Calculations on NaLuTe$_2$ [#166] with WC yield a hole effective mass (harmonic mean over directions) of 0.289 m₀.
With r²SCAN, we obtain for Mg$_2$AuInS$_4$ [#121] (+2% isotropic strain within the (001) plane) an electron band mass of 0.20 m₀.
Calculations on VMnFe$_4$ [#216] with PBEsol (remark: doubtful; without LO-TO splitting) yield a top zone-centre optical mode of 466 1/cm.
Calculations on CsCN$_5$O$_2$ [#9] (cell parameters taken from RbCN$_5$O$_2$) with evGW0@PBEsol yield a calculated smallest valence-to-conduction band gap at the same k-point of 6.752 eV.
Calculations on Na$_2$GaBO$_4$ [#82] with PBEsol yield a heat of formation of -2.10 eV atom⁻¹.
Calculations on K$_2$CdSiTe$_4$ [#42] with PBEsol yield a hole effective mass (harmonic mean over directions) of 0.588 m₀.
Calculations on chalcopyrite cadmium germanium arsenide [#122] (+0.75% isotropic strain within the (110) plane) with r²SCAN yield a strain energy of 0.958 meV per atom and an average in-plane stress (tensile positive) of 0.846 GPa.
Calculations on Ti$_5$In$_2$ [#12] with LDA yield an electronic density of states near the Fermi level (within about 0.2 eV) of 1.091 states/eV per atom.
Calculations on Na2TaVS4 [P-62m] with r²SCAN yield an average volume per atom of 17.1 Å3/atom.
With vdW-DF2, we obtain for Co$_2$CuIn$_2$ [#139] (uniaxially strained by +1.2% along [100]) a magnetization M of 0.55 μB per atom.
With MACE-MPA-0 (machine-learned potential), we obtain for Mn2Zn2N [P4/mmm] a B$_0$ of 87 GPa.
Calculations on Mo$_2$FeB$_2$ (molybdenum iron boride) [#127] (+0.8% isotropic strain within the (110) plane) with WC yield an electronic density of states near the Fermi level (within about 0.2 eV) of 0.536 states/eV per atom, a spin polarisation in the vicinity of the Fermi level of -32.00 % and a largest local magnetic moment (spin contribution) of 1.706 μ_B.
With LDA, we obtain for C2CdN2Se2 [P21/c] an electron band mass of 0.95 m₀.
Calculations on In$_3$AlNAs$_3$ [#156] (+1.2% isotropic strain within the (0001) plane) with GFN1-xTB (tight binding) yield a strain energy of 1.904 meV per atom and an average in-plane stress (tensile positive) of 1.091 GPa.
With r²SCAN, we obtain for MgCd3Te4 [I-42m] (+0.75% biaxial strain in the (110) plane) a hole effective mass (harmonic mean over directions) of 0.296 m₀, a strain energy of 0.671 meV per atom and an average in-plane stress (tensile positive) of 0.487 GPa.
Calculations on Al$_4$B$_2$N$_2$As$_3$P [#1] with GW (G0W0 from r2SCAN) yield a calculated E$_g$ of 1.06 eV.
In the lab, CH7N7O4 (Pc) at ambient pressure shows a volume of 9.59 Å³/atom (293 K, diffraction). With rVV10, we obtain for CH$_7$N$_7$O$_4$ [#7] (pressurized to 1 GPa) an average volume per atom of 8.6 Å3/atom.
With PBEsol, we obtain for Cs$_2$KMoCl$_6$ [#225] a magnetization M of 0.30 μB per atom.
With PET-OMat-S (machine-learned potential), we obtain for Rb$_2$PdS$_2$ [#36] a B$_0$ of 30 GPa.
With PBEsol, we obtain for Mo2CrNiN [P4/mmm] an average volume per atom of 12.0 Å3/atom.
Calculations on CaCuOS [#129] with PBEsol (remark: doubtful) yield an electronic density of states near the Fermi level (within about 0.2 eV) of 0.887 states/eV per atom.
Calculations on C$_2$H$_3$AgClN [#11] (pressurized to 1.5 GPa) with SG4 yield a hole effective mass (harmonic mean over directions) of 2.381 m₀.
With MN15-L, we obtain for ordered Zr$_{0.75}$Ti$_{0.25}$O$_2$ [#215] (-1.2% isotropic strain within the (001) plane) (remark: doubtful) an electron band mass of 2.74 m₀.
Calculations on SrYAgSe$_3$ [#63] with r²SCAN yield a distance from yttrium to the furthest atom in its first coordination sphere of 2.945 Å.